Computed values

1. cubic perovskite BaTiO3: PBE cell volume per atom 13.1 A^3/atom; vs experimental value: volume = 12.89 Å³/atom (diffraction)
2. hexagonal ThAu2 (P6/mmm), P = 3 GPa: r2SCAN+SOC cell volume per atom 22.1 A^3/atom; vs experimental value: ThAu2 (P6/mmm) at ambient pressure: volume = 22.06 Å³/atom (diffraction)
3. orthorhombic GePb3C3Sn (Pmm2), -2.25% uniaxial strain parallel to [100]: r²SCAN lattice constant a 3.703 angstrom, lattice constant b 7.959 angstrom, c-axis length 5.568 angstrom, density ρ 8.591 g cm⁻³, average nearest-neighbor distance 2.324 angstrom, distance from tin to the closest atom in its first coordination shell 2.221 angstrom
4. Ag2CoSn (F-43m): PBEsol density ρ 10.19 g cm⁻³, average nearest-neighbor distance 2.751 angstrom, lattice constant a 6.354 angstrom, ⟨d_NN⟩ (Co site, 8-fold coordination) 2.751 angstrom
5. orthorhombic BiSeCl (Pnma): r²SCAN electron effective mass 0.33 m₀
6. rhombohedral ordered Si0.5Sn0.5 (R-3m): GFN1-xTB (tight binding) elastic stiffness constant C44 12.66 GPa, ν (Hill average) 0.364, empirical-model Hv 2.385 GPa, longitudinal sound speed in the polycrystalline material 4.001 km/s, v_t (polycrystal) 1.852 km/s, Debye temperature (elastic) 208.4 K
7. tetragonal ordered FeSe0.5Te0.5 (P4/nmm), +1% uniaxial strain parallel to [110]: PBE+D3(BJ) DOS within ~0.2 eV of E_F 0.719 states/eV per atom, spin polarization near E_F 20.45 %, max. atomic spin moment m_s 1.863 μB, E_strain 0.867 meV/atom, axial stress under uniaxial loading (tensile positive) 1.370 GPa
8. trigonal TaMoN2 (P3m1): PBEsol DOS within ~0.2 eV of E_F 0.644 states/eV per atom, Fermi velocity averaged over the Fermi surface 2.872 10⁵ m/s
9. cubic Ru3Ge (Pm-3m): PET-OMat-S (machine-learned potential) longitudinal sound speed in the polycrystalline material 4.896 km/s, v_t (polycrystal) 1.480 km/s, Debye temperature (elastic) 207.5 K
10. tetragonal ordered ZnS0.5Se0.5 (P-4m2): optB88-vdW heat of formation -0.83 eV atom⁻¹
11. cubic TiNbCl6 (Fm-3m), P = 4 GPa: AM05 cell volume per atom 25.8 A^3/atom
12. tetragonal ordered Mg0.5Zn0.5O (P4/mmm), -2.25% (100) biaxial strain: LDA lowest zone-center optical phonon frequency (negative if imaginary) 183.2 1/cm, orientationally averaged electronic relative permittivity ε_r,∞ 4.142
13. V2GeO4F2 (Pnma): r²SCAN heat of formation -2.57 eV atom⁻¹
14. delafossite ScAgO2: PBE calculated energy band gap 2.05 eV; vs experimental value: optical gap = 3.8 eV (powder, diffuse reflectance)
15. rhombohedral CoNiSi4 (R-3m), under biaxial strain of +1% in the (10-10) plane, other dimensions fixed: revPBE DOS within ~0.2 eV of E_F 0.188 states/eV per atom
16. orthorhombic PdNi3 (Cmmm): PBEsol DOS within ~0.2 eV of E_F 1.712 states/eV per atom, spin polarization near E_F -80.51 %, max. atomic spin moment m_s 0.798 μB
17. orthorhombic SnGeTiSiO8 (Imm2): HSE06 calculated smallest valence-to-conduction band gap at the same k-point 3.780 eV
18. cubic SnZrO3 (Pm-3m): SevenNet-0 (machine-learned potential) cell volume per atom 14.8 A^3/atom
19. tetragonal InPS4 (I-4), +0.75% (100) biaxial strain: PBEsol lowest zone-center optical phonon frequency (negative if imaginary) 77.54 1/cm, orientationally averaged electronic relative permittivity ε_r,∞ 5.926, isotropically averaged refractive index n(λ → ∞) 2.434; vs experimental value: unstrained InPS4 (I-4): refractive index = 2.3495 (at 643.8 nm, in the basal plane)
20. delta-HfN, P = 2 GPa: PBEsol cell volume per atom 11.3 A^3/atom; vs experimental value: HfN (Fm-3m) at ambient pressure: volume = 11.53 Å³/atom (diffraction)
21. LaOBiS2, sheet, -0.8% biaxial strain in its plane: PBE calculated energy band gap 0.93 eV
22. tetragonal EuZn2Ge2 (P4/nmm), +4.5% (110) biaxial strain: PET-OMat-S (machine-learned potential) E_strain 26.18 meV/atom, average in-plane normal stress (+ tensile, − compressive) 4.306 GPa
23. In2GaP2As (P3m1): LDA Debye temperature (elastic) 310.9 K
24. Sn2Ga2Te5 (P-3m1), on the lattice of Ge2Ga2Te5: rev-vdW-DF2 (remark: doubtful) DOS within ~0.2 eV of E_F 0.473 states/eV per atom